DFT results

| compound | symmetry | experiment | method | result |
|---|---|---|---|---|
| Sb2F7 | P2_1/m, monoclinic | - | r²SCAN+rVV10 | ∂E_g/∂p -152 meV/GPa; calculated volumetric deformation potential of the energy gap 3.88 eV; calculated derivative of the smallest direct gap with respect to ln V 3.42 eV; bulk modulus 25.6 GPa |
| yttrium tin fluoride (Y2SnF8) | C2/m, monoclinic | - | r2SCAN | ∂E_g/∂p 39.7 meV/GPa; calculated volumetric deformation potential of the energy gap -2.57 eV; calculated derivative of the smallest direct gap with respect to ln V -0.40 eV; bulk modulus 64.6 GPa |
| KFe2S3 | Cmcm | - | r2SCAN | ∂E_g/∂p -57.0 meV/GPa; calculated volumetric deformation potential of the energy gap 1.07 eV; calculated derivative of the smallest direct gap with respect to ln V 0.85 eV; volume dependence of the magnetic moment, ∂ln m/∂ln V 0.21; bulk modulus 18.8 GPa |
| strontium iron ruthenium oxide (Sr4FeRuO8) | Cmmm, orthorhombic | - | r²SCAN+U | ∂E_g/∂p -14.2 meV/GPa; calculated volumetric deformation potential of the energy gap 1.86 eV; calculated derivative of the smallest direct gap with respect to ln V 1.78 eV; volume dependence of the magnetic moment, ∂ln m/∂ln V 0.13; bulk modulus 131 GPa |
| yttrium zirconium oxide (Y2Zr8O19) | P-4m2, tetragonal | - | r2SCAN | ∂E_g/∂p -12.8 meV/GPa; calculated volumetric deformation potential of the energy gap 2.55 eV; calculated derivative of the smallest direct gap with respect to ln V 4.07 eV; bulk modulus 199 GPa |
| Y3AsO7 | Cmcm, orthorhombic | - | r2SCAN | ∂E_g/∂p 36.2 meV/GPa; calculated volumetric deformation potential of the energy gap -6.47 eV; calculated derivative of the smallest direct gap with respect to ln V -6.84 eV; bulk modulus 179 GPa |
| Y2Ti2O5S2 | I4/mmm | - | r2SCAN | ∂E_g/∂p -0.3 meV/GPa; calculated volumetric deformation potential of the energy gap 0.04 eV; calculated derivative of the smallest direct gap with respect to ln V 0.04 eV; bulk modulus 140 GPa |
| PdGeF6 | P-31c, trigonal | - | r2SCAN | ∂E_g/∂p 21.6 meV/GPa; calculated volumetric deformation potential of the energy gap -1.11 eV; calculated derivative of the smallest direct gap with respect to ln V -1.43 eV; volume dependence of the magnetic moment, ∂ln m/∂ln V -0.06; bulk modulus 51.5 GPa |
| Al2SrGe2O8 | P-3, trigonal | - | r2SCAN | ∂E_g/∂p 41.1 meV/GPa; calculated volumetric deformation potential of the energy gap -3.72 eV; calculated derivative of the smallest direct gap with respect to ln V -3.72 eV; bulk modulus 90.5 GPa |
| thallium vanadium oxide (Tl3VO4) | Imm2, orthorhombic | - | r2SCAN | ∂E_g/∂p -156 meV/GPa; calculated volumetric deformation potential of the energy gap 4.04 eV; calculated derivative of the smallest direct gap with respect to ln V 2.98 eV; bulk modulus 25.8 GPa |
| CaBePF | P4/nmm | - | r2SCAN | ∂E_g/∂p -8.3 meV/GPa; calculated volumetric deformation potential of the energy gap 0.66 eV; calculated derivative of the smallest direct gap with respect to ln V 0.66 eV; bulk modulus 79.7 GPa |
| C8H9Cl2NO4 | P-1, triclinic | - | r²SCAN+rVV10 | ∂E_g/∂p -24.7 meV/GPa; calculated volumetric deformation potential of the energy gap 0.31 eV; calculated derivative of the smallest direct gap with respect to ln V 0.28 eV; bulk modulus 12.6 GPa |
| Ga4HgAs4Se | R3m, rhombohedral | - | r²SCAN+rVV10 | ∂E_g/∂p 88.2 meV/GPa; calculated volumetric deformation potential of the energy gap -6.17 eV; calculated derivative of the smallest direct gap with respect to ln V -6.17 eV; bulk modulus 70.0 GPa |
| 57R-SiC | R3m | SiC (3C, F-43m): pressure slope of the gap -3.4 meV/GPa (indirect gap, linear coefficient, optical absorption); SiC (zinc blende (3C, beta), F-43m): bulk modulus 225 GPa (quoted earlier experiment) | r2SCAN | ∂E_g/∂p -0.4 meV/GPa; calculated volumetric deformation potential of the energy gap 0.08 eV; calculated derivative of the smallest direct gap with respect to ln V -0.16 eV; bulk modulus 228 GPa |
| ZrSnGe2O7 | C2 | - | r2SCAN | ∂E_g/∂p -5.9 meV/GPa; calculated volumetric deformation potential of the energy gap 0.50 eV; calculated derivative of the smallest direct gap with respect to ln V -0.60 eV; bulk modulus 84.5 GPa |
| ZrHfON2 | I4mm, tetragonal | - | r2SCAN | ∂E_g/∂p 7.7 meV/GPa; calculated volumetric deformation potential of the energy gap -1.24 eV; calculated derivative of the smallest direct gap with respect to ln V -1.44 eV; bulk modulus 161 GPa |
| Ca2Se3O8 | P-1, triclinic | - | r2SCAN | ∂E_g/∂p -50.0 meV/GPa; calculated volumetric deformation potential of the energy gap 1.81 eV; calculated derivative of the smallest direct gap with respect to ln V 2.31 eV; bulk modulus 36.3 GPa |
| MgGe2Se3 | Immm, orthorhombic | - | r2SCAN | ∂E_g/∂p -41.0 meV/GPa; calculated volumetric deformation potential of the energy gap 2.60 eV; calculated derivative of the smallest direct gap with respect to ln V 2.67 eV; bulk modulus 63.5 GPa |
| SrB2Se4 | Cc, monoclinic | - | r2SCAN | ∂E_g/∂p -55.4 meV/GPa; calculated volumetric deformation potential of the energy gap 1.63 eV; calculated derivative of the smallest direct gap with respect to ln V 1.82 eV; bulk modulus 29.5 GPa |
| Zr3Rb2OF12 | R-3m, rhombohedral | - | r2SCAN | ∂E_g/∂p 46.7 meV/GPa; calculated volumetric deformation potential of the energy gap -2.67 eV; calculated derivative of the smallest direct gap with respect to ln V -2.68 eV; bulk modulus 57.2 GPa |
| Y2Mn2O7 | Fd-3m | - | r²SCAN+U | ∂E_g/∂p 27.3 meV/GPa; calculated volumetric deformation potential of the energy gap -5.61 eV; calculated derivative of the smallest direct gap with respect to ln V -6.22 eV; volume dependence of the magnetic moment, ∂ln m/∂ln V 0.63; bulk modulus 205 GPa |
| barium selenide (BaSe3) | Pc, monoclinic | - | r²SCAN+rVV10 | ∂E_g/∂p -56.6 meV/GPa; calculated volumetric deformation potential of the energy gap 1.57 eV; calculated derivative of the smallest direct gap with respect to ln V 1.42 eV; bulk modulus 27.8 GPa |
| MnTaO3F | P-1 | - | r²SCAN+U | ∂E_g/∂p -47.5 meV/GPa; calculated volumetric deformation potential of the energy gap 5.50 eV; calculated derivative of the smallest direct gap with respect to ln V 5.28 eV; volume dependence of the magnetic moment, ∂ln m/∂ln V 0.08; bulk modulus 116 GPa |
| silver zinc indium telluride (AgZnInTe3) | Cm, monoclinic | - | r²SCAN+rVV10 | ∂E_g/∂p 63.8 meV/GPa; calculated volumetric deformation potential of the energy gap -2.97 eV; calculated derivative of the smallest direct gap with respect to ln V -2.97 eV; bulk modulus 46.6 GPa |